When Sr2RuNbO6 (space group P4/mmm) is calculated with SevenNet-0 (machine-learned potential), the atomic volume is 13 Å³/atom.
We ran PBE on diamond-cubic Ge (space group Fd-3m) and found that its atomic volume is 24 Å³/atom. Experimentally, Ge (Fd-3m) has a volume of 22.64 Å³/atom (298 K, diffraction).
We ran PET-MAD-S 1.6 (machine-learned potential) on tetragonal CaTiO3 (space group I4/mcm) (-1% biaxial strain in the (001) plane) and found that its atomic volume is 11 Å³/atom. When unstrained CaTiO3 (I4/mcm) is measured, the volume is 11.76 Å³/atom (298 K, diffraction).
We ran PBEsol on VB2 (space group P63/mmc) and found that its atomic volume is 8 Å³/atom. Experiment gives VB2 (P6/mmm) a volume of 7.93 Å³/atom (295 K, diffraction).
We ran MACE-MPA-0 (machine-learned potential) on SnSiO4 (space group Cmmm) (-1.2% biaxial strain in the (010) plane) and found that its atomic volume is 10 Å³/atom.
When TaZrCN (space group P3m1) (+2.4% uniaxial strain along [1-100]) is calculated with PBEsol, the atomic volume is 12 Å³/atom.
We ran PET-OMat-S (machine-learned potential) on Zr2TiWSi4 (space group Pmm2) and found that its atomic volume is 17 Å³/atom.
We ran PBE on La2AlLuO6 (space group Pm) and found that its atomic volume is 15 Å³/atom.
When As (space group Cmce) is calculated with vdW-DF-cx, the atomic volume is 23 Å³/atom. Measurements on it find a volume of 22.13 Å³/atom (diffraction).
When Mo3NbS4Se4 (space group P3m1) is calculated with GFN1-xTB (tight binding) (remark: doubtful: it relaxed to a cell whose proportions differ from the given one's by over 8%), the atomic volume is 18 Å³/atom.
When Rh3Pb2Te2 (space group R-3m) is calculated with r2SCAN, the atomic volume is 22 Å³/atom.
When TaPb2CGe2 (space group P3m1) (at 0.5 GPa) is calculated with PBE, the atomic volume is 23 Å³/atom.
When InLiSe (space group P4/mmm) is calculated with MACE-MPA-0 (machine-learned potential), the atomic volume is 26 Å³/atom.
When In6AlP5As2 (space group R3m) (+3% biaxial strain in the (0001) plane) is calculated with PET-OMat-S (machine-learned potential), the atomic volume is 28 Å³/atom.
When B1 RbBr is calculated with PET-OMAD-S (machine-learned potential), the atomic volume is 40 Å³/atom. Experiment gives it a volume of 40.65 Å³/atom (diffraction).
We ran PBE on zinc-blende CdTe (space group F-43m) and found that its atomic volume is 36 Å³/atom. As measured, it has a volume of 34.01 Å³/atom (diffraction).